First-principles data

compound  symmetry  system  method  remark  result  lab value
CoPdGe₂  P2₁  -  DFT (LDA)  -  theoretical bandgap 0.0 eV  -
SrCl2  -  (010) film, about 13 Å thick, with I for the outermost Cl  LAK  -  E_vac − E_CBM 2.7 eV  -
Cd₂SSe  P3m1  neutral sulfur vacancy (V_{S}) (site 1 of 2), supercell size: 32 atoms  DFT-PBEsol  -  average outward breathing displacement of the defect's nearest neighbours -0.285 Å; maximum host-atom displacement Δr_max 0.762 Å  -
tantalum phosphide (TaP)  P-6m2  (11-20)-oriented surface, t_film = 6.6 Å  DFT-PBE  doubtful  work function 4.4 eV  -
Zr₄RuPt₃Si₄  Pm  antimony on the silicon site (Sb_{Si}) (site 2 of 4), 1/8 substitution  DFT-PBE  -  DOS near EF (about ±0.4 eV) 0.477 states/eV per atom  -
Na2Te  Pnma  (010) surface, 9.6 Å film  DFT-PBE  -  VBM depth below vacuum 4.2 eV  -
Li₄RhH₄  I4/m  nitrogen on the hydrogen site (N_{H}), 1/16 substitution  DFT-PBEsol  -  lattice parameter a 6.257 Å; unit-cell edge length c 4.014 Å; mean distance between the dopant and the closest atom 1.880 Å; relative change in mean atomic volume 0.542 %  -
zinc-blende aluminum arsenide  F-43m  (110)-oriented surface, t_film = 18.1 Å  MS2  doubtful: it includes the strain energy of another functional's geometry  specific surface energy 0.9 J/m^2  -
o-hafnium oxide  Pca2₁  (100)-oriented surface, t_film = 5.2 Å  PET-OMAD-S+D3(BJ) (machine-learned potential)  -  specific surface energy 1.8 J/m^2  -
orthorhombic nickel germanide  -  (001)-oriented surface, t_film = 11.7 Å  DFT (LDA)  -  work function 4.5 eV  -
WVS₄  C2/m  two-dimensional crystal, 2 layers thick  PBE+D3(BJ)  -  cleaving energy 0.6 J/m^2  -
cubic scandium nitride  -  -  DFT (LDA)  -  DOS near EF (about ±0.2 eV) 0.031 states/eV per atom  -
ScInN2  R-3m  neutral N vacancy (next to 3 In and 3 Sc), 32-atom cell, from the pure elements  DFT-PBEsol  doubtful: it includes the strain energy of another functional's geometry  E_form 2.4 eV  -
Mg2CdZn3O6  P3m1  F substituting for O (site 5 of 6), 1 in 18  DFT-PBE  -  substitution energy -1.0 eV  -
Li₂SrGeS₄  I-42m  gallium on the germanium site (Ga_{Ge}), +0.8% (001) epitaxial strain, dopant fraction 1/4  DFT-PBE  -  theoretical max. energy gap near EF 2.233 eV; theoretical HOMO-LUMO gap 0.000 eV  undoped Li2SrGeS4 (tetragonal, I-42m): band gap = 3.75 eV
GeSi₅C₆  P3m1  neutral carbon vacancy (V_{C}) (site 1 of 6), 48-site supercell, all Δμ = 0 relative to the elemental phases  DFT-PBEsol  -  E_form 2.3 eV  -
lithium tungstate (Li₂WO₄)  Fd-3m  tantalum on the tungsten site (Ta_{W}), 1/4 substitution  DFT-PBEsol  -  lattice parameter a 8.448 Å; avg. dopant–NN distance (4 neighbors) 1.861 Å; relative change in mean atomic volume 0.398 %  -
CdZn₂S₃  I-4m2  (100)-oriented surface, t_film = 3.9 Å  DFT-PBE  -  E_vac − E_CBM 3.6 eV  -
Tl₃SbTe₃  R3m  zinc on the thallium site (Zn_{Tl}), 16.7% Zn-doped  DFT (r2SCAN)  doubtful  lattice parameter a 10.99 Å  -
3R-molybdenum ditelluride  R3m  two-dimensional crystal, 3 layers thick  rVV10  -  cleaving energy 0.5 J/m^2  -
titanium diselenide (TiSe₂)  -  hafnium on the titanium site (Hf_{Ti}) in a sheet, 8.33% Hf-doped  DFT-PBE  -  thickness t measured between outermost atomic centres 3.157 Å; avg. dopant–NN distance (6 neighbors) 2.655 Å; relative change in area per atom 1.320 %  -
Hf₆NiSb₂  P-62m  -  DFT-PBEsol  -  lattice parameter a 7.622 Å; unit-cell edge length c 3.573 Å  a = 7.64, c = 3.641 Å (polycrystal, powder XRD)
RuRhCoAl3  Amm2  (010) surface, 4.1 Å film  DFT (r2SCAN)  -  work function 4.8 eV  -
IrPd₂NiSi₂  P3m1  (11-20)-oriented surface, t_film = 5.9 Å  DFT-PBEsol  -  work function 4.9 eV  -
TaNbCN  P3m1  neutral carbon on the nitrogen site (C_{N}), supercell size: 36 atoms  DFT-PBEsol  -  average outward breathing displacement of the defect's nearest neighbours 0.022 Å; maximum host-atom displacement Δr_max 0.908 Å  -
MoGeO₄  Cmmm  (010)-oriented surface, t_film = 13.4 Å  DFT (r2SCAN)  not the ground state  work function 5.4 eV  -
YNiC₂  Amm2  (010)-oriented surface, t_film = 6.7 Å  DFT (LDA)  -  DOS near EF (about ±0.2 eV) 0.533 states/eV per atom  -
rock-salt tin monophosphide  Fm-3m  neutral interstitial oxygen atom (Oᵢ), 32-site supercell, all Δμ = 0 relative to the elemental phases  DFT-PBE  doubtful  E_form -1.2 eV  -
silica (SiO₂)  Cc  (010)-oriented surface, t_film = 8.8 Å  PBE+D3(BJ)  -  theoretical bandgap 1.6 eV  bulk SiO2 (phase not stated): band gap = 9.0 eV (indirect)
Sn₃Ge₄SiC₂  Cm  -  DFT-PBE  -  formation energy from the elements 0.5 eV per atom  -
HgMgSeTe  R3m  (11-20)-oriented surface, t_film = 13.5 Å  PBE0@PBE  -  theoretical bandgap 2.3 eV  -
NaBaP  P-62m  (10-10) surface, 20.4 Å film  r2SCAN+D3(BJ)-ATM  -  specific surface energy 0.7 J/m^2  -